First-principles data

r2SCAN meta-GGA run on Ag₇In₂Sn₂ (space group C2/m, monoclinic) finished: cell volume per atom = 21.1 Å^3/atom
r2SCAN+rVV10 run on CsNa₃Pb₄Cl₁₂ (space group Im3̄, cubic) finished: cell volume per atom = 30.3 Å^3/atom
r2SCAN meta-GGA run on SRO (space group P6₃/mmc, hexagonal) finished: cell volume per atom = 12.6 Å^3/atom [experiment: SrRuO3 (Pnma): volume = 12.08 Å³/atom (diffraction)]
r2SCAN meta-GGA run on Sc5ZrZn4 (space group P4/mmm) finished: cell volume per atom = 19.6 Å^3/atom